{"formula": "GeCrTe3", "case": "aluminum substituting for germanium in a sheet, 1/6 substitution", "xc": "DFT-PBE", "work function [eV]": 4.9}
{"formula": "Cs2Pb2I3ClBr2", "sg": "Fmmm", "xc": "PBE+D3", "electron effective mass [m_e]": 0.15}
{"formula": "cubic thorium monoantimonide", "sg": "Fm-3m, cubic", "xc": "DFT-PBEsol", "volume [Å³/atom]": 31, "experimental value": "volume 31.52 Å³/atom (diffraction)"}
{"formula": "hexagonal germanium carbide", "sg": "P-6m2, hexagonal", "case": "sheet, 1-layer slab", "xc": "DFT (LDA)", "calculated smallest direct gap [eV]": 1.957}
{"formula": "quartz (silicon dioxide)", "sg": "P3_221, trigonal", "xc": "DFT-PBE", "formation energy [eV/atom]": -2.7, "experimental value": "formation enthalpy -910.94 kJ/mol (alpha quartz)"}
{"formula": "monoclinic NiAg2Cu2Al5", "sg": "Cm, monoclinic", "case": "zinc substituting for aluminum (next to 4 Ag, 1 Cu and 1 Ni), 1/15 substitution", "xc": "DFT (r2SCAN)", "density of states within about 0.4 eV of the Fermi level [states/eV per atom]": 0.246}
{"formula": "trigonal ZrSeTe", "sg": "P3m1, trigonal", "case": "sheet, 3 monolayers", "xc": "DFT (LDA)", "remark": "doubtful", "work function [eV]": 5.2}
{"formula": "(010)-oriented monoclinic Pt3NiSi4 surface", "sg": "P2_1/m, monoclinic", "case": "8.8 Å thick", "xc": "DFT (r2SCAN)", "work function [eV]": 5.0}
{"formula": "(100)-oriented orthorhombic barium monosilicide surface", "sg": "Cmcm, orthorhombic", "case": "5.0 Å thick", "xc": "optB88-vdW", "calculated band gap [eV]": 0.0}
{"formula": "(110)-oriented gallium(III) phosphide surface", "case": "7.8 Å thick", "xc": "GLLB-SC", "calculated band gap [eV]": 2.3, "experimental value": "bulk GaP (zincblende, F-43m): band gap 2.25 eV (indirect)"}
{"formula": "Al2InGa9N12", "sg": "Cm", "xc": "GFN1-xTB (tight binding)", "longitudinal speed of sound in a polycrystal [km/s]": 5.571, "transverse speed of sound in a polycrystal [km/s]": 3.093, "elastic Debye temperature [K]": 434.4}
{"formula": "hexagonal ReFeAs", "sg": "P-62m, hexagonal", "case": "tin substituting for arsenic (3-fold site), 1/9 substitution", "xc": "DFT-PBE", "density of states within about 0.4 eV of the Fermi level [states/eV per atom]": 0.882, "spin polarisation near the Fermi level [%]": 0.85, "net spin moment of the cell [μB]": 2.492, "largest spin moment on one atom [μB]": 0.444}
{"formula": "(110)-oriented cubic tin monotelluride surface", "case": "11.3 Å thick", "xc": "hybrid DFT (HSE06)", "remark": "doubtful: the step to a band edge, which was taken from another method's bands, may not hold here", "work function [eV]": 4.4, "experimental value": "SnTe (Fm-3m): work function 5.1 eV (8e+20 carriers per cm³, p-type, from Al-Al2O3-SnTe junction, tunnelling)"}
{"formula": "(11-20)-oriented delafossite copper indium oxide surface", "case": "5.0 Å thick", "xc": "DFT-PBE", "mean distance to the nearest neighbour [Å]": 1.907, "distance between the film's outermost nuclei [Å]": 3.315, "shortest distance between two atoms [Å]": 1.815}
{"formula": "rhombohedral Pd3In2PCl", "sg": "R3m, rhombohedral", "xc": "DFT-PBEsol", "lattice constant a [Å]": 5.710, "lattice constant c [Å]": 13.82}
{"formula": "GeAsSe", "case": "Al substituting for Ge (site 2 of 2) in a sheet, 1 in 8", "xc": "vdW-DF-cx", "work function [eV]": 5.7}